Computed values

When C1 Si1 Sn1 Ta1 (Pmm2) (-1.5% [001] uniaxial strain, lateral dimensions fixed) is calculated with GGA-PBEsol, the density of states within about 0.2 eV of the Fermi level is 0.638 states/eV per atom.
When NaCl-type sodium hydride (-2.4% strain applied along the [001] axis) is calculated with GGA-PBEsol, the volume is 14 Å³ per atom. In the lab, unstrained NaH (Fm-3m) shows a volume of 14.53 Å³/atom (diffraction).
When I1 K3 S1 (R3) is calculated with GGA-PBE, the mean electron effective mass is 0.38 electron masses.
We ran WC on gallium mononitride (GaN) (remark: doubtful: it includes the strain energy of another functional's geometry) and found that its formation energy is -0.6 eV per atom. When it is measured, the formation enthalpy is -37.7 kcal/mol (standard heat of formation extracted from N2 equilibrium pressure curve, equilibrium N2 pressure).
When Bi2Te3 (R-3m) (-2.25% biaxial strain in the (0001) plane, other dimensions held) is calculated with DFT-LDA (remark: doubtful: the gap is so narrow that the bands may be inverted), the hole mass (harmonic mean over directions) is 0.041 m_e. Experiment gives unstrained Bi2Te3 (R-3m) a hole mass of 0.21 m_e (300 K).
We ran r2SCAN meta-GGA on Al1 Ga1 N2 (P3m1) (remark: doubtful: it includes the strain energy of another functional's geometry) and found that its formation energy is -1.1 eV per atom.
When Ta2O5 (Pmmn) (+2.25% biaxial strain in the (001) plane) is calculated with PET-MAD-S 1.6 (machine-learned potential), the energy relative to the unstrained cell is 20.55 meV/atom and the mean in-plane stress, positive in tension is 10.48 GPa.
We ran GGA-PBEsol on Ge2N2O (Cmc21) (-3.6% biaxial strain in the (100) plane, other dimensions held) (remark: doubtful) and found that its hole mass (harmonic mean over directions) is 2.174 m_e and its energy relative to the unstrained cell is 22.16 meV/atom.
When Al3 As1 N1 P1 (P3m1) is calculated with GGA-PBEsol, the volume is 18 Å³ per atom.
We ran GGA-PBEsol on Cu1 Ti2 W3 (C2) (under 3 GPa pressure) and found that its volume is 15 Å³ per atom.
We ran GGA-PBEsol on titanium(III) phosphide (TiP) (Fm-3m) (starting from the halite prototype) and found that its volume is 15 Å³ per atom.
We ran PET-OMat-S (machine-learned potential) on Ba1 Co1 O1 S1 (Cmcm) (under biaxial strain of +2% in the (100) plane, other dimensions fixed) and found that its energy relative to the unstrained cell is 6.903 meV/atom and its mean in-plane stress, positive in tension is 2.592 GPa.
When zirconium(III) nitride (ZrN) (P6<sub>3</sub>/mmc) is calculated with r2SCAN meta-GGA (remark: without LO-TO splitting), the highest zone-center phonon frequency is 623 cm⁻¹.
When Hg4 Se1 Te3 (R-3m) is calculated with GGA-PBEsol (remark: doubtful), the density of states within about 0.2 eV of the Fermi level is 0.466 states/eV per atom.
We ran PBE+D3(BJ) on Cu1 I1 Mg1 P1 (R3m) and found that its formation energy is -0.4 eV per atom.
We ran MACE-MPA-0 (machine-learned potential) on TiTa2NbCo8 (P3m1) and found that its formation energy is -0.2 eV per atom.
We ran MACE-MPA-0 (machine-learned potential) on Ge2 La1 Mn2 (I4/mmm) (-1.5% isotropic strain within the (001) plane) and found that its energy relative to the unstrained cell is 2.242 meV/atom and its mean in-plane stress, positive in tension is -1.310 GPa.
We ran GGA-PBEsol on Cd1 Ga1 Os2 Zn4 (R-3m) (under 8 GPa pressure) and found that its calculated band gap is 0.0 eV.
We ran GGA-PBEsol on a sheet of Bi3 Sb1 Te6 and found that its ionization potential is 5.3 eV.
When wurtzite gallium monophosphide (P6<sub>3</sub>mc) (+1% isotropic strain within the (10-10) plane) is calculated with DFT-LDA, the calculated band gap is 1.2 eV. As measured, GaP (P63mc) has a band gap of 2.19 eV (nanostructure, film, 10 K, photoluminescence excitation).
We ran PW91 on wurtzite AlN (P63mc) (-0.8% biaxial strain in the (0001) plane) and found that its calculated band gap is 4.5 eV. Measurements on unstrained AlN (wurtzite, P63mc) find a band gap of 6.2 eV (298 K).
When zinc germanium dinitride (ZnGeN<sub>2</sub>) (R3m) is calculated with DFT-LDA, the formation energy is -0.3 eV per atom.
When Cu1 Ir1 W2 (Pmm2) is calculated with PET-OMat-S (machine-learned potential), the volume is 15 Å³ per atom.
We ran GGA-PBE on iron trigallide (FeGa<sub>3</sub>) (P4<sub>2</sub>/mnm) and found that its hole mass (harmonic mean over directions) is 1.597 m_e.
We ran DFT-LDA on tetragonal GeS2 (I-42d) (-0.5% biaxial strain in the (110) plane) and found that its calculated smallest direct gap is 2.589 eV.
We ran DFT-LDA on Hf1 S4 Se4 W3 (P-6m2) and found that its density of states within about 0.4 eV of the Fermi level is 0.183 states/eV per atom.
When Ge1 Ni8 Si3 (Imm2) is calculated with GGA-PBEsol, the volume is 11 Å³ per atom.
We ran GGA-PBEsol on elemental bismuth-IV (under biaxial strain of +1.5% in the (100) plane, other dimensions fixed) and found that its mean distance to the nearest neighbour is 3.317 Å, its shortest distance from Bi to its first shell of neighbours is 3.266 Å and its longest distance from Bi to its first shell of neighbours is 3.681 Å.
We ran GGA-PBE on Cd3 Hg3 S5 Se1 (P3m1) (remark: doubtful: it includes the strain energy of another functional's geometry) and found that its formation energy is -0.4 eV per atom.
When wurtzite ZnO (P63mc) (-2% uniaxial strain along [1-100]) is calculated with r2SCAN+D3(BJ)-ATM, the hole mass (harmonic mean over directions) is 0.581 m_e, the energy relative to the unstrained cell is 1.738 meV/atom and the uniaxial stress, positive in tension is -2.290 GPa. As measured, unstrained ZnO (wurtzite, P63mc) has a hole mass of 0.59 m_e (single value).
We ran rigid-ion Morse (force field) on titanium orthosilicate (TiSiO<sub>4</sub>) (Cc) and found that its shear modulus (Hill average) is 11.77 GPa, its Young's modulus (Hill average) is 27.12 GPa, its Poisson's ratio (Hill average) is 0.152, its longitudinal speed of sound in a polycrystal is 3.971 km/s, its transverse speed of sound in a polycrystal is 2.543 km/s and its elastic Debye temperature is 300.1 K.
We ran PBE+D3 on O4 Si1 Sn1 (Cmmm) (-0.5% strain applied along the [100] axis) and found that its calculated smallest direct gap is 1.491 eV.